DFT results

1. TaZr$_2$CN$_2$ (#139): DFT-r2SCAN mass density 9.48 g/cm^3, cohesive energy 7.57 eV per atom, D(E$_F$) 0.28 per eV per atom
2. delafossite PdCoO$_2$: DFT-r2SCAN electrical resistivity at 300 K 5.2 μΩ-cm; vs experiment: resistivity 3.05 μΩ cm (in the basal plane, 295 K, ion-beam-patterned bars)
3. AuPdTa (#47): DFT-r2SCAN magnetic moment per atom 0.00 μB/atom
4. SnSrF$_4$ (#129): r2SCAN+rVV10 calculated VBM–CBM gap 3.68 eV